Calculated properties

Crystal	Symmetry	Case	Functional	Remark	Result	experimental value
beta1-Cu3Al	Fm-3m	+0.75% uniaxial strain along [111]	EAM (force field)	-	softest optical mode frequency at q = 0 (negative if unstable) 206.0 cm-1	-
tetragonal NbTiSi₂As₂	P4mm	-	DFT (r2SCAN)	-	density of states within about 0.2 eV of the Fermi energy 0.295 states/eV per atom; Drude plasma energy ħω_p averaged over directions 3.598 eV; intraband plasma frequency ω_p (E ∥ ab) 4.126 eV; c-axis unscreened plasma energy 2.188 eV; directionally averaged resistivity–mean free path product 19.46 10⁻¹⁶ Ω m²; (ρλ)_ab 14.99 10⁻¹⁶ Ω m²	-
tetragonal ordered AlP₀.₂₅As₀.₅Sb₀.₂₅	I-42m	+3% uniaxial strain along [100], other dimensions held	DFT (r2SCAN)	-	softest optical mode frequency at q = 0 (negative if unstable) 99.99 cm-1	-
triclinic GaIn₅As₃PSb₂	P1	+2.4% biaxial strain in the (010) plane, other dimensions held	DFT (r2SCAN)	without LO-TO splitting	highest-frequency Γ mode without LO–TO splitting 283 cm-1	-
trigonal Ca₂GeS₃	P-3m1	-	DFT (r2SCAN)	-	electron effective mass 0.37 m_0	-
tetragonal Co₂SrGe₂	I4/mmm	-	SevenNet-l3i5 (machine-learned potential)	without LO-TO splitting	highest-frequency Γ mode without LO–TO splitting 264 cm-1	-
trigonal TaMoCN	P31m	-	PET-OMat-S (machine-learned potential)	-	ΔE_f -0.49 eV atom⁻¹	-
hexagonal ordered Rb₀.₅Cs₀.₅YS₂	P-6m2	-	DFT-LDA	-	volume 26.1 Å3/atom	-
orthorhombic ordered Sc₀.₂₅Ga₀.₂₅Al₀.₅N	Pmm2	+4.5% biaxial strain in the (001) plane	DFT (r2SCAN)	-	volume 11.9 Å3/atom	-
hexagonal GaKGe	P6₃/mmc	-	DFT (PBEsol)	-	single-crystal elastic constant C33 41.59 GPa; single-crystal elastic constant C44 12.53 GPa; isotropic Poisson ratio (VRH) 0.204; polycrystalline P-wave velocity 4.199 km/s; S-wave velocity of the polycrystalline material 2.560 km/s; Debye temperature from elastic constants 279.1 K	-
hexagonal GaP	-	+1.6% uniaxial strain along [11-20]	MS1	-	theoretical minimum direct band gap 1.674 eV	GaP (P63mc): band gap 2.19 eV (nanostructure, film, 10 K, photoluminescence excitation)
rhombohedral NbKS₃	R-3	-	DFT (PBEsol)	-	electron effective mass 2.13 m_0	-
orthorhombic AlFe	Imma	+2% biaxial strain in the (001) plane	DFT (r2SCAN)	-	longest Fe bond length in the first coordination shell 3.197 Å; (001) out-of-plane strain -1.157 %	-
CuAgHgGeSe3Te	P1	-	PET-OMAD-S (machine-learned potential)	-	G_Hill 15.32 GPa; modulus of elasticity (Hill average) 41.84 GPa; maximum phonon frequency at Γ (simulation cell) 247.1 cm-1; Ag₂HgGeSe₃Te–Cu₂HgGeSe₃Te mixing energy (Cm endmembers as reference) -0.890 meV per atom; isotropic Poisson ratio (VRH) 0.366; polycrystalline P-wave velocity 3.311 km/s	-
orthorhombic PdNb₃	Cmmm	-	rev-vdW-DF2	-	density of states within about 0.2 eV of the Fermi energy 0.850 states/eV per atom; Fermi-surface average of v_F 4.538 10⁵ m/s	-
tetragonal InMg₂	I4/mmm	-	DFT (PBEsol)	without LO-TO splitting	highest-frequency Γ mode without LO–TO splitting 215 cm-1	-